K2HgSeTe (P21/m), (100) surface, 15.9 Å film by r2SCAN+D3(BJ)-ATM => electron affinity 2.75 eV
chromium(III) oxychloride (CrOCl) (Pmmn), freestanding sheet, 2 layers by r2SCAN+rVV10 => electron affinity 4.95 eV
θ-aluminium oxide, (100) surface, 17.2 Å film by LDA => electron affinity 2.70 eV; vs expt.: Al2O3 (phase not stated): electron affinity = 1 eV
CdSn3Se4 (R-3m), (10-10) surface, 6.0 Å film by HSE06 => electron affinity 4.57 eV
cesium strontium bromide (CsSrBr3) (R3c), (11-20) surface, 12.5 Å film by HSEsol => electron affinity 2.12 eV
ordered Cd0.5Hg0.5S (P-4m2), (100) surface, 18.6 Å film by r2SCAN => electron affinity 4.99 eV
Ga4NP3 (P3m1), (11-20) surface, 5.5 Å film by HSE06 => electron affinity 4.02 eV
Cu2CdSiS2Te2 (Fmm2), (110) surface, 5.8 Å film by r2SCAN => electron affinity 4.66 eV
Rb3CoH6 (Fm-3m), (110) surface, 11.9 Å film by r2SCAN => electron affinity 1.12 eV
Mn2ZrWO8 (Cmmm), (100) surface, 9.7 Å film by HISS (remark: not the ground state) => electron affinity 5.15 eV
Sr2ScBiO6 (P21/c), (010) surface, 5.8 Å film by HSE06 => electron affinity 3.03 eV
bismuth fluoride (BiF3) (Pnma), (100) surface, 13.0 Å film by vdW-DF3-opt1 => electron affinity 3.22 eV
rock-salt lead polonide, (110) surface, 9.3 Å film by TASK => electron affinity 3.26 eV
ordered BaS0.2Se0.8 (Immm), (100) surface, 9.2 Å film by HISS => electron affinity 1.60 eV
CaSnTeO6 (P312), (11-20) surface, 10.6 Å film by r2SCAN => electron affinity 5.18 eV
MgZnSSe (P63mc), (10-10) surface, 10.4 Å film by HLE16 => electron affinity 4.12 eV
cotunnite (PbCl2) (Pnma), (110) surface, 5.4 Å film by PBEsol => electron affinity 3.18 eV
SrMgGe (Pnma), (100) surface, 7.8 Å film by PBEsol => electron affinity 2.76 eV
ordered ZnS0.2Se0.4Te0.4 (I-4m2), (100) surface, 4.1 Å film by r2SCAN+D4 => electron affinity 3.17 eV
Ca4PbTe5 (I4/mmm), (100) surface, 9.0 Å film by HSE06 => electron affinity 3.08 eV
ordered InGaSe2.5Te0.5 (Cm), freestanding sheet, 1 layer by BEEF-vdW (remark: doubtful) => electron affinity 5.32 eV
aragonite calcium carbonate, (001) surface, 4.0 Å film by r2SCAN+D3(BJ) => electron affinity 0.96 eV
RuPS (P21/c), (001) surface, 10.8 Å film by BLYP => electron affinity 4.59 eV
Mg3WO6 (P21/c), (010) surface, 10.6 Å film by N12-SX => electron affinity 2.22 eV
InGa3N2As2 (Cm), (010) surface, 5.4 Å film by HSE03 => electron affinity 4.38 eV
La2Hf2O5Se2 (I4/mmm), (101) surface, 8.0 Å film by N12 => electron affinity 2.34 eV
2H-tungsten disulphide, freestanding sheet, 3 layers by rev-vdW-DF2 => electron affinity 4.22 eV; vs expt.: WS2 (R3m): electron affinity = 3.62 eV (film, 1 layer, inverse photoemission with UPS)
Na3Ca2BiO6 (Fddd), (001) surface, 5.0 Å film by LDA => electron affinity 2.28 eV
lead(IV) oxide (PbO2) (Pnnm), (001) surface, 8.5 Å film by SCAN+rVV10 => electron affinity 6.74 eV
CuAsTe3 (Cmc21), (110) surface, 12.4 Å film by r2SCAN => electron affinity 4.26 eV
ordered Sn0.5Ge0.5Se2, freestanding sheet by LDA => electron affinity 5.70 eV
ZrNbNO3 (P21), (100) surface, 5.0 Å film by HISS => electron affinity 4.19 eV